Simulation summary

We ran r²SCAN on CsNbB$_2$O$_6$ [Cm] and found that its highest zone-centre vibrational wavenumber excluding the longitudinal-optical (LO) shift is 1370 1/cm, its frequency of the most intense Raman mode in the 120–400 cm⁻¹ range is 245 1/cm, its Raman scattering efficiency of the strongest peak in the 120–400 cm⁻¹ range is 201.7 10⁻⁹ per cm and steradian, its Raman efficiency summed over all non-longitudinal modes between 120 and 400 cm⁻¹ is 321.1 10⁻⁹ per cm and steradian and its integrated intensity of the strongest Raman peak between 120 and 400 cm⁻¹ relative to the whole spectrum is 22 %.
We ran r²SCAN on BaHfCl$_6$ [R$\bar{3}$] and found that its highest zone-centre vibrational wavenumber excluding the longitudinal-optical (LO) shift is 332 1/cm, its frequency of the most intense Raman mode in the 120–400 cm⁻¹ range is 168 1/cm, its Raman scattering efficiency of the strongest peak in the 120–400 cm⁻¹ range is 145.7 10⁻⁹ per cm and steradian, its Raman efficiency summed over all non-longitudinal modes between 120 and 400 cm⁻¹ is 285.4 10⁻⁹ per cm and steradian and its integrated intensity of the strongest Raman peak between 120 and 400 cm⁻¹ relative to the whole spectrum is 48 %.
When Li$_2$NiP$_2$ [I$\bar{4}$m2] is calculated with r²SCAN, the highest zone-centre vibrational wavenumber excluding the longitudinal-optical (LO) shift is 538 1/cm, the frequency of the lowest-lying optical mode is 184 1/cm and the r.m.s. frequency √⟨ω²⟩ of the vibrational modes is 316 1/cm.
We ran r²SCAN on NaLaRhH$_5$ [P4/nmm] and found that its highest zone-centre vibrational wavenumber excluding the longitudinal-optical (LO) shift is 1845 1/cm, its wavenumber of the most intense infrared absorption band is 1545 1/cm, its ratio of strongest-line to total infrared intensity (I$_{max}$/I$_{tot}$) is 48 %, its integrated molar absorption coefficient of the strongest IR line is 3108 km/mol per formula unit and its volume-normalised total infrared band strength is 63.66 km/mol per Å³.
When K$_2$BeSnSb$_2$ [R3m] is calculated with r²SCAN, the highest zone-centre vibrational wavenumber excluding the longitudinal-optical (LO) shift is 458 1/cm, the wavenumber of the most intense infrared absorption band is 458 1/cm, the ratio of strongest-line to total infrared intensity (I$_{max}$/I$_{tot}$) is 71 %, the integrated molar absorption coefficient of the strongest IR line is 755 km/mol per formula unit and the volume-normalised total infrared band strength is 5.56 km/mol per Å³.
When NaMnFeAs$_2$ [I$\bar{4}$m2] is calculated with r²SCAN, the highest zone-centre vibrational wavenumber excluding the longitudinal-optical (LO) shift is 266 1/cm, the frequency of the lowest-lying optical mode is 74 1/cm and the ν(Na) for oscillation in unison with its own images is 78 1/cm.
We ran r²SCAN on TaMoH$_3$ [P4/nmm] and found that its highest zone-centre vibrational wavenumber excluding the longitudinal-optical (LO) shift is 1365 1/cm, its frequency of the lowest-lying optical mode is 87 1/cm and its ν(H) for oscillation in unison with its own images is 1257 1/cm.
When LaTaO$_4$ [C2/c] is calculated with r²SCAN, the highest zone-centre vibrational wavenumber excluding the longitudinal-optical (LO) shift is 803 1/cm, the frequency of the most intense Raman mode in the 120–400 cm⁻¹ range is 335 1/cm, the Raman scattering efficiency of the strongest peak in the 120–400 cm⁻¹ range is 178.2 10⁻⁹ per cm and steradian, the Raman efficiency summed over all non-longitudinal modes between 120 and 400 cm⁻¹ is 478.9 10⁻⁹ per cm and steradian and the integrated intensity of the strongest Raman peak between 120 and 400 cm⁻¹ relative to the whole spectrum is 18 %. Experiment gives LaTaO4 (P21/c) a highest zone-centre phonon of 832 cm⁻¹ (polycrystal, 97.5% dense, infrared reflectivity fit).
When elpasolite Na$_2$LiAlH$_6$ is calculated with r²SCAN, the highest zone-centre vibrational wavenumber excluding the longitudinal-optical (LO) shift is 1702 1/cm.
We ran r²SCAN on BaPd$_3$As$_2$ [P6/mmm] and found that its highest zone-centre vibrational wavenumber excluding the longitudinal-optical (LO) shift is 168 1/cm, its frequency of the lowest-lying optical mode is 53 1/cm and its ν(Ba) for oscillation in unison with its own images is 74 1/cm.
When NaLiSO$_4$ [I$\bar{4}$] is calculated with r²SCAN, the highest zone-centre vibrational wavenumber excluding the longitudinal-optical (LO) shift is 1104 1/cm, the wavenumber of the most intense infrared absorption band is 1104 1/cm, the ratio of strongest-line to total infrared intensity (I$_{max}$/I$_{tot}$) is 44 %, the integrated molar absorption coefficient of the strongest IR line is 1494 km/mol per formula unit and the volume-normalised total infrared band strength is 40.58 km/mol per Å³.
When apatite-type Sr$_5$(PO$_4$)$_3$F is calculated with r²SCAN, the highest zone-centre vibrational wavenumber excluding the longitudinal-optical (LO) shift is 1102 1/cm, the frequency of the most intense Raman mode in the 700–1400 cm⁻¹ range is 944 1/cm, the Raman scattering efficiency of the strongest peak in the 700–1400 cm⁻¹ range is 46.8 10⁻⁹ per cm and steradian, the Raman efficiency summed over all non-longitudinal modes between 700 and 1400 cm⁻¹ is 56.7 10⁻⁹ per cm and steradian and the integrated intensity of the strongest Raman peak between 700 and 1400 cm⁻¹ relative to the whole spectrum is 44 %.
We ran r2SCAN+rVV10 on YInS$_3$ [R$\bar{3}$] and found that its highest zone-centre vibrational wavenumber excluding the longitudinal-optical (LO) shift is 340 1/cm, its scattering efficiency S of the strongest band at Raman shifts above 50 cm⁻¹ is 476.0 10⁻⁹ per cm and steradian, its total Raman efficiency S$_{tot}$ for shifts above 50 cm⁻¹ without LO lines is 1911.3 10⁻⁹ per cm and steradian and its integrated intensity of the strongest Raman peak relative to the total above 50 cm⁻¹ (LO modes excluded) is 25 %.
When brannerite-type ZnV$_2$O$_6$ [C2/m] is calculated with r²SCAN, the highest zone-centre vibrational wavenumber excluding the longitudinal-optical (LO) shift is 950 1/cm, the Raman scattering efficiency of the strongest peak in the 120–400 cm⁻¹ range is 651.2 10⁻⁹ per cm and steradian, the Raman efficiency summed over all non-longitudinal modes between 120 and 400 cm⁻¹ is 2516.2 10⁻⁹ per cm and steradian and the integrated intensity of the strongest Raman peak between 120 and 400 cm⁻¹ relative to the whole spectrum is 12 %. In the lab, ZnV2O6 (C2/m) shows a highest zone-centre phonon of 914 cm⁻¹ (powder, Raman).
When LaY$_2$PdAg$_2$ [P4/mmm] is calculated with r²SCAN, the highest zone-centre vibrational wavenumber excluding the longitudinal-optical (LO) shift is 166 1/cm, the frequency of the lowest-lying optical mode is 47 1/cm and the ν(La) for oscillation in unison with its own images is 74 1/cm.
We ran r²SCAN on LuCu$_3$Ga$_2$ [Cmmm] and found that its highest zone-centre vibrational wavenumber excluding the longitudinal-optical (LO) shift is 292 1/cm, its frequency of the lowest-lying optical mode is 74 1/cm and its ν(Lu) for oscillation in unison with its own images is 94 1/cm.
We ran r²SCAN on NH$_4$Ga(HPO$_3$)$_2$ [P6$_3$] and found that its highest zone-centre vibrational wavenumber excluding the longitudinal-optical (LO) shift is 3460 1/cm, its frequency of the most intense Raman mode in the 700–1400 cm⁻¹ range is 1006 1/cm, its Raman scattering efficiency of the strongest peak in the 700–1400 cm⁻¹ range is 18.9 10⁻⁹ per cm and steradian, its Raman efficiency summed over all non-longitudinal modes between 700 and 1400 cm⁻¹ is 62.4 10⁻⁹ per cm and steradian and its integrated intensity of the strongest Raman peak between 700 and 1400 cm⁻¹ relative to the whole spectrum is 6 %.
We ran r²SCAN on SbAsO$_4$ [P2$_1$/m] and found that its highest zone-centre vibrational wavenumber excluding the longitudinal-optical (LO) shift is 896 1/cm, its frequency of the most intense Raman mode in the 120–400 cm⁻¹ range is 377 1/cm, its Raman scattering efficiency of the strongest peak in the 120–400 cm⁻¹ range is 246.5 10⁻⁹ per cm and steradian, its Raman efficiency summed over all non-longitudinal modes between 120 and 400 cm⁻¹ is 651.5 10⁻⁹ per cm and steradian and its integrated intensity of the strongest Raman peak between 120 and 400 cm⁻¹ relative to the whole spectrum is 14 %.
When AgBiSeBr2 [Cmcm] is calculated with r2SCAN+D4, the highest zone-centre vibrational wavenumber excluding the longitudinal-optical (LO) shift is 218 1/cm.
When cubic perovskite ScRh$_3$B is calculated with r²SCAN, the highest zone-centre vibrational wavenumber excluding the longitudinal-optical (LO) shift is 572 1/cm, the frequency of the lowest-lying optical mode is 130 1/cm and the ν(Sc) for oscillation in unison with its own images is 170 1/cm.
When hexagonal KTi3Bi5 [No. 191] is calculated with r2SCAN+rVV10, the highest zone-centre vibrational wavenumber excluding the longitudinal-optical (LO) shift is 268 1/cm, the frequency of the lowest-lying optical mode is 50 1/cm and the ν(K) for oscillation in unison with its own images is 63 1/cm.
When TiO(SO4) [Pnma] is calculated with r2SCAN+rVV10, the highest zone-centre vibrational wavenumber excluding the longitudinal-optical (LO) shift is 1220 1/cm, the frequency of the most intense Raman mode in the 120–400 cm⁻¹ range is 282 1/cm, the Raman scattering efficiency of the strongest peak in the 120–400 cm⁻¹ range is 763.5 10⁻⁹ per cm and steradian, the Raman efficiency summed over all non-longitudinal modes between 120 and 400 cm⁻¹ is 1435.8 10⁻⁹ per cm and steradian and the integrated intensity of the strongest Raman peak between 120 and 400 cm⁻¹ relative to the whole spectrum is 13 %.
When KSeO2F [P21/m] is calculated with r²SCAN, the highest zone-centre vibrational wavenumber excluding the longitudinal-optical (LO) shift is 908 1/cm, the frequency of the most intense Raman mode in the 120–400 cm⁻¹ range is 385 1/cm, the Raman scattering efficiency of the strongest peak in the 120–400 cm⁻¹ range is 327.8 10⁻⁹ per cm and steradian, the Raman efficiency summed over all non-longitudinal modes between 120 and 400 cm⁻¹ is 426.0 10⁻⁹ per cm and steradian and the integrated intensity of the strongest Raman peak between 120 and 400 cm⁻¹ relative to the whole spectrum is 47 %.
We ran r²SCAN on Li$_2$CuGe [Fm$\bar{3}$m] and found that its highest zone-centre vibrational wavenumber excluding the longitudinal-optical (LO) shift is 423 1/cm, its frequency of the lowest-lying optical mode is 91 1/cm and its r.m.s. frequency √⟨ω²⟩ of the vibrational modes is 295 1/cm.
We ran r²SCAN on SrMg$_5$Sn$_3$ [P4/mmm] and found that its highest zone-centre vibrational wavenumber excluding the longitudinal-optical (LO) shift is 270 1/cm, its frequency of the lowest-lying optical mode is 61 1/cm and its ν(Sr) for oscillation in unison with its own images is 72 1/cm.
When LaSnH [Cmcm] is calculated with r²SCAN, the highest zone-centre vibrational wavenumber excluding the longitudinal-optical (LO) shift is 794 1/cm, the frequency of the lowest-lying optical mode is 55 1/cm and the ν(H) for oscillation in unison with its own images is 708 1/cm.
When rhombohedral LaOF is calculated with r²SCAN, the highest zone-centre vibrational wavenumber excluding the longitudinal-optical (LO) shift is 451 1/cm, the frequency of the most intense Raman mode in the 120–400 cm⁻¹ range is 372 1/cm, the Raman scattering efficiency of the strongest peak in the 120–400 cm⁻¹ range is 216.6 10⁻⁹ per cm and steradian, the Raman efficiency summed over all non-longitudinal modes between 120 and 400 cm⁻¹ is 353.0 10⁻⁹ per cm and steradian and the integrated intensity of the strongest Raman peak between 120 and 400 cm⁻¹ relative to the whole spectrum is 51 %.
When VH [I$\bar{4}$m2] is calculated with r²SCAN, the highest zone-centre vibrational wavenumber excluding the longitudinal-optical (LO) shift is 1430 1/cm, the frequency of the lowest-lying optical mode is 1038 1/cm and the ν(H) for oscillation in unison with its own images is 1300 1/cm.
When SrThO$_3$ [R3c] is calculated with r²SCAN, the highest zone-centre vibrational wavenumber excluding the longitudinal-optical (LO) shift is 667 1/cm, the Raman scattering efficiency of the strongest peak in the 120–400 cm⁻¹ range is 46.9 10⁻⁹ per cm and steradian, the Raman efficiency summed over all non-longitudinal modes between 120 and 400 cm⁻¹ is 213.0 10⁻⁹ per cm and steradian and the integrated intensity of the strongest Raman peak between 120 and 400 cm⁻¹ relative to the whole spectrum is 22 %.
We ran r²SCAN on CaScFeH$_6$ [F$\bar{4}$3m] and found that its highest zone-centre vibrational wavenumber excluding the longitudinal-optical (LO) shift is 1597 1/cm, its frequency of the lowest-lying optical mode is 165 1/cm and its ν(H) for oscillation in unison with its own images is 1122 1/cm.
When LaBeN$_2$ [Immm] is calculated with r²SCAN, the highest zone-centre vibrational wavenumber excluding the longitudinal-optical (LO) shift is 1220 1/cm and the frequency of the lowest-lying optical mode is -153 1/cm.
We ran r²SCAN on Na$_5$Ir$_2$HF$_{12}$ [P1] and found that its highest zone-centre vibrational wavenumber excluding the longitudinal-optical (LO) shift is 1652 1/cm, its wavenumber of the most intense infrared absorption band is 1652 1/cm, its ratio of strongest-line to total infrared intensity (I$_{max}$/I$_{tot}$) is 56 %, its integrated molar absorption coefficient of the strongest IR line is 4731 km/mol per formula unit and its volume-normalised total infrared band strength is 33.00 km/mol per Å³.